DFT results

[evGW0@PBEsol] spinel germanium nitride, +2% uniaxial strain along [001], other dimensions held: calculated band gap = 3.09 eV
[PBE0] ordered AlP0.5Sb0.5 (Pmc21), +1% biaxial strain in the (001) plane: calculated band gap = 2.09 eV
[DFT (LDA)] SrAlSn (P-6m2): calculated band gap = 0.00 eV
[DFT-PBEsol] Si4CGe3 (Amm2): calculated band gap = 0.00 eV
[r2SCAN+rVV10] PtPbAsO6 (P312): calculated band gap = 0.00 eV
[HISS+SOC] ordered Mg1.5Cd0.5BeTe3 (Cm): calculated band gap = 2.99 eV
[DFT (LDA)] MgB2C2 (Pnnm): calculated band gap = 1.38 eV
[DFT-HSE06] Nb4Pd (C2/m): calculated band gap = 0.00 eV
[DFT-PBEsol] Sc2S (P63/mmc): calculated band gap = 0.00 eV
[HSEsol] SnAuSb (P3m1): calculated band gap = 0.00 eV
[PBE0] RbBrCl2 (R-3m): calculated band gap = 4.47 eV
[DFT-HSE06] AlB2-type zirconium diboride (P6/mmm), -2.4% uniaxial strain along [1-100], other dimensions held: calculated band gap = 0.00 eV
[LAK] CuVN (P4/nmm), at 12 GPa: calculated band gap = 0.00 eV
[DD-r2SCANH] Cs5F4Cl (C2/m): calculated band gap = 8.90 eV
[DSH] rock-salt BaO (Fm-3m), +2.4% uniaxial strain along [001]: calculated band gap = 4.57 eV; vs experimental value: unstrained BaO (Fm-3m): band gap = 3.95 eV
[DFT-HSE06] potassium niobate (Amm2), +2.4% biaxial strain in the (001) plane: calculated band gap = 3.40 eV
[DFT (LDA)] calcium perrhenate (P-3m1), on the lattice of CaMn2O8: calculated band gap = 3.69 eV
[DFT-HSE06] Zn3Mg2STe4 (R3m), on the lattice of Cd3Mg2STe4: calculated band gap = 1.19 eV
[DFT-HSE06] YAgOSe (P4/nmm): calculated band gap = 2.02 eV
[r2SCAN+SOC] orthorhombic SnAg3, +1.5% uniaxial strain along [010], other dimensions held: calculated band gap = 0.00 eV; vs experimental value: unstrained SnAg3 (Pmmn): band gap = 0 eV (a metal, no gap)
[MGGAC] ordered Ge0.5Sn0.5Se (P4/mmm): calculated band gap = 0.00 eV
[DFT-HSE06] gallium (P-1): calculated band gap = 0.00 eV; vs experimental value: Ga (Cmce): band gap = 0 eV (a metal, no gap)
[rVV10] Mo3ZrSe8 (P-3m1), on the lattice of Hf3ZrSe8: calculated band gap = 0.00 eV
[DFT-HSE06] GaB2P3 (P3m1), at 8 GPa: calculated band gap = 0.49 eV
[MGGAC] MgCaLi2Br4Cl2 (P1), +2% uniaxial strain along [010]: calculated band gap = 6.12 eV
[B3PW91] ordered Mg0.5Cd0.5O (R-3m): calculated band gap = 3.17 eV
[DFT-PBEsol] CsCl-type RuSi (Pm-3m), -3.6% uniaxial strain along [111], other dimensions held: calculated band gap = 0.00 eV; vs experimental value: unstrained RuSi (P213): band gap = 0.26 eV (electrical transport)
[DFT (LDA)] CuWTi (P4/nmm), +1.2% biaxial strain in the (110) plane: calculated band gap = 0.00 eV
[DD-RSH-CAM] ordered MgZn0.5Cd0.5PtO4 (Imm2), +1% uniaxial strain along [010]: calculated band gap = 3.99 eV
[GAM] CaCu3 (R-3m) (remark: doubtful: it relaxed to a cell whose proportions differ from the given one's by over 8%): calculated band gap = 0.00 eV
[DFT-HSE06] CaMg2H6 (P4/mmm), on the lattice of SrMg2H6: calculated band gap = 3.50 eV
[HSE06+D3(BJ)] MoNbSe3Te (P3m1), -3% biaxial strain in the (0001) plane: calculated band gap = 0.00 eV